DFT results

formula & symmetry & system & theory & remark & result & experiment \\
\hline
TaWS4 & P-3m1, no. 164 & - & r2SCAN+rVV10 & - & density of electronic states g(E) within roughly 0.4 eV on either side of the Fermi level 0.307 states/eV per atom & - \\
Hf2CN & P4/mmm & - & WC & - & density of electronic states g(E) within roughly 0.4 eV on either side of the Fermi level 0.229 states/eV per atom & - \\
CdCu3S4 & P3m1 & - & DFT-PBE & - & density of electronic states g(E) within roughly 0.4 eV on either side of the Fermi level 0.655 states/eV per atom & - \\
Mo3CP2 & R32, no. 155 & O_C defect, on 1 of 4 sublattice sites & DFT-PBEsol & - & density of electronic states g(E) within roughly 0.4 eV on either side of the Fermi level 0.541 states/eV per atom & - \\
NbMo3As4 & Pm & under -1% of biaxial strain in the (001) plane (on the ordered crystal's own axes) & PW91 & - & density of electronic states g(E) within roughly 0.4 eV on either side of the Fermi level 0.577 states/eV per atom & - \\
TaNbN & P31m & O substituting for N (site 2 of 2), 1 in 9 & DFT-PBE & - & density of electronic states g(E) within roughly 0.4 eV on either side of the Fermi level 0.437 states/eV per atom & - \\
SnGe4 & C2/m & P substituting for Ge (site 1 of 4), 12.5% P & DFT-PBE & - & density of electronic states g(E) within roughly 0.4 eV on either side of the Fermi level 0.166 states/eV per atom & - \\
Mg2Mn3AlSe8 & R-3m & Cu substituting for Mg, 1 in 4 & DFT-PBEsol & - & density of electronic states g(E) within roughly 0.4 eV on either side of the Fermi level 0.403 states/eV per atom; spin polarization around the Fermi energy 34.18 %; net spin magnetisation per cell 22.51 Bohr magnetons; maximum site-projected spin moment 3.590 Bohr magnetons & - \\
4H-metallic silver & - & - & revPBE & - & density of electronic states g(E) within roughly 0.4 eV on either side of the Fermi level 0.276 states/eV per atom & - \\
ordered Sn0.125Ge0.625Si0.25 & P3m1, no. 156 & neutral Va_Sn defect, 32-atom supercell & DFT-PBEsol & - & density of electronic states g(E) within roughly 0.4 eV on either side of the Fermi level 0.242 states/eV per atom & - \\
ordered Hf0.5Zr0.5N & Pm, no. 6 & - & DFT-PBE & - & density of electronic states g(E) within roughly 0.4 eV on either side of the Fermi level 0.307 states/eV per atom & - \\
FeCo3PtNi3 & Pmm2 & Ir substituting for Co (site 2 of 2), 16.7% Ir & DFT-PBEsol & - & density of electronic states g(E) within roughly 0.4 eV on either side of the Fermi level 1.218 states/eV per atom; spin polarization around the Fermi energy -39.79 %; net spin magnetisation per cell 18.36 Bohr magnetons; maximum site-projected spin moment 2.721 Bohr magnetons & - \\
HfZrTi2N4 & R-3m & - & DFT-PBEsol & - & density of electronic states g(E) within roughly 0.4 eV on either side of the Fermi level 0.385 states/eV per atom & - \\
ordered Zr0.5Ti0.5Si2 & F222, no. 22 & Hf_Zr defect, x_Hf = 25% & DFT-PBEsol & - & density of electronic states g(E) within roughly 0.4 eV on either side of the Fermi level 0.348 states/eV per atom & - \\
Mg3Ni18Pt2B6 & Cm, no. 8 & large pair separation & DFT-r2SCAN & doubtful & density of electronic states g(E) within roughly 0.4 eV on either side of the Fermi level 0.684 states/eV per atom & - \\
C49 titanium disilicide & Cmcm, no. 63 & Sb_Si defect (12-fold site), x_Sb = 12.5% & DFT-r2SCAN & - & density of electronic states g(E) within roughly 0.4 eV on either side of the Fermi level 0.413 states/eV per atom & - \\
W3MoSe3Te5 & Pm, no. 6 & P_Se defect (site 1 of 3), on 1 of 6 sublattice sites & optB88-vdW & - & density of electronic states g(E) within roughly 0.4 eV on either side of the Fermi level 0.319 states/eV per atom & - \\
Ti3Nb2CN4 & Cm, no. 8 & neutral Va_N defect (site 3 of 4), 30-atom supercell & DFT-r2SCAN & - & density of electronic states g(E) within roughly 0.4 eV on either side of the Fermi level 0.390 states/eV per atom & - \\
Mn3Co3Sn2 & Amm2, no. 38 & Ti_Mn defect (site 1 of 2), x_Ti = 16.7% & DFT-PBEsol & - & density of electronic states g(E) within roughly 0.4 eV on either side of the Fermi level 1.081 states/eV per atom; spin polarization around the Fermi energy -35.35 %; net spin magnetisation per cell 20.27 Bohr magnetons; maximum site-projected spin moment 2.759 Bohr magnetons & - \\
fcc elemental rhodium & - & - & DFT-PBEsol & - & density of electronic states g(E) within roughly 0.4 eV on either side of the Fermi level 1.372 states/eV per atom; direction-averaged ω_p 10.13 eV; direction-averaged ρλ 3.234 10⁻¹⁶ Ω m² & plasma energy 4.16 eV (from infrared Drude fit, optical); Rh (Fm-3m): product of resistivity and mean free path 4.5 10⁻¹⁶ Ω m² (film, by Fuchs' model, Fuchs-Sondheimer fit of resistivity against thickness) \\
WAl5 & P6322, no. 182 & neutral Va_W defect, 36-atom supercell & DFT-PBE & - & density of electronic states g(E) within roughly 0.4 eV on either side of the Fermi level 0.271 states/eV per atom & - \\
CsAgF3 perovskite & I4/mcm, no. 140 & - & optB86b-vdW & - & density of electronic states g(E) within roughly 0.4 eV on either side of the Fermi level 0.250 states/eV per atom & - \\
Rh2AgCu & P1, no. 1 & - & DFT-r2SCAN & - & density of electronic states g(E) within roughly 0.4 eV on either side of the Fermi level 1.021 states/eV per atom & - \\
MoSi & P213, no. 198 & Ga_Si defect, x_Ga = 25% & WC & doubtful: the average over energy may be far from the value at the Fermi level itself, and can even change the other way & density of electronic states g(E) within roughly 0.4 eV on either side of the Fermi level 0.606 states/eV per atom & - \\
TaMoSSe3 & P3m1, no. 156 & Cl_S defect, on 1 of 4 sublattice sites & optB88-vdW & - & density of electronic states g(E) within roughly 0.4 eV on either side of the Fermi level 0.272 states/eV per atom & - \\
MoVS4 & P-6m2, no. 187 & neutral Va_S defect (next to 3 V), 24-atom supercell & DFT (LDA) & - & density of electronic states g(E) within roughly 0.4 eV on either side of the Fermi level 0.241 states/eV per atom & - \\
NbSiC2 & P63mc, no. 186 & - & DFT-PBE & - & density of electronic states g(E) within roughly 0.4 eV on either side of the Fermi level 0.405 states/eV per atom & - \\
lanthanum iron oxide & R-3c, no. 167 & Cd_La defect, x_Cd = 25% & DFT-PBE & - & density of electronic states g(E) within roughly 0.4 eV on either side of the Fermi level 0.449 states/eV per atom; spin polarization around the Fermi energy -54.69 %; net spin magnetisation per cell 12.85 Bohr magnetons; maximum site-projected spin moment 2.873 Bohr magnetons & - \\
TiMoSe4 & P-6m2, no. 187 & - & rev-vdW-DF2 & - & density of electronic states g(E) within roughly 0.4 eV on either side of the Fermi level 0.322 states/eV per atom & - \\
Ru2RhNiAl4 & R-3m, no. 166 & neutral Rh_Ru defect, 32-atom supercell & DFT-PBE & - & density of electronic states g(E) within roughly 0.4 eV on either side of the Fermi level 0.230 states/eV per atom & - \\
PtNiGe2 & Pmn21 & - & DFT-PBE & - & density of electronic states g(E) within roughly 0.4 eV on either side of the Fermi level 0.318 states/eV per atom & - \\
BaSrTa2O6 & P4/mmm, no. 123 & - & r2SCAN+D3(BJ) & - & density of electronic states g(E) within roughly 0.4 eV on either side of the Fermi level 0.245 states/eV per atom & - \\